DFT-r2SCAN predicts that LaNbNi₂Sn₂ (Pmn2₁, No. 31) has a mean atomic volume of 21 A^3/atom.
r2SCAN+rVV10 predicts that AlS₂Sn (P3m1, No. 156) has a mean atomic volume of 21 A^3/atom.
r2SCAN+rVV10 gives hexagonal perovskite caesium cadmium chloride a mean atomic volume of 29 A^3/atom. In experiments on it, the volume is 29.21 Å³/atom (diffraction).
r2SCAN+U gives Cu₂O₆OsZn (C2/c, No. 15) a mean atomic volume of 11 A^3/atom.
r2SCAN+U predicts that F₈FeNa₅ (Cmmm, No. 65) has a mean atomic volume of 14 A^3/atom.
DFT-r2SCAN predicts that Al₃V₂ (P4/m, No. 83) has a mean atomic volume of 14 A^3/atom.
DFT-r2SCAN gives AlIrTaTc (F-43m, No. 216) a mean atomic volume of 15 A^3/atom.
DFT-r2SCAN gives Au₂Pd₃Ti₃ (P4/mmm, No. 123) a mean atomic volume of 16 A^3/atom.
DFT-r2SCAN gives CdNi₄Tm (F-43m, No. 216) a mean atomic volume of 14 A^3/atom.
r2SCAN+rVV10 predicts that Na2ThSnTe4 (P2/m) has a mean atomic volume of 33 A^3/atom.
DFT-r2SCAN gives Ag₃Se₃Sn (R-3, No. 148) a mean atomic volume of 24 A^3/atom.
DFT-r2SCAN gives Nb₂RuZr (Immm, No. 71) a mean atomic volume of 18 A^3/atom.
r2SCAN+rVV10 gives Br₆CsSb (C2/m, No. 12) a mean atomic volume of 37 A^3/atom.
r2SCAN+rVV10 predicts that AgBr₆CuI₂ (P-1, No. 2) has a mean atomic volume of 29 A^3/atom.
DFT-r2SCAN gives InMgPt₄Sc₂ (P4/mmm, No. 123) a mean atomic volume of 17 A^3/atom.
r2SCAN+rVV10 predicts that CeCsPdTe₃ (Cmcm, No. 63) has a mean atomic volume of 35 A^3/atom.
r2SCAN+rVV10 predicts that Rb₄S₁₂SrU₃ (Im-3m, No. 229) has a mean atomic volume of 29 A^3/atom.
DFT-r2SCAN gives LaPd2P2 (I4/mmm) a mean atomic volume of 18 A^3/atom.
DFT-r2SCAN predicts that Pd₆Te (R-3m, No. 166) has a mean atomic volume of 16 A^3/atom.
DFT-r2SCAN predicts that Hf₂ScZn₆ (P6/mmm, No. 191) has a mean atomic volume of 17 A^3/atom.
DFT-r2SCAN predicts that La2MgGa (Cmcm) has a mean atomic volume of 28 A^3/atom.
DFT-r2SCAN predicts that Y2CoIrB2N2 (P-4m2) has a mean atomic volume of 12 A^3/atom.
DFT-r2SCAN gives Ru₄ScSn₃ (I4/mmm, No. 139) a mean atomic volume of 16 A^3/atom.
r2SCAN+rVV10 predicts that Bi₂Sb₆Sn₃ (R-3m, No. 166) has a mean atomic volume of 31 A^3/atom.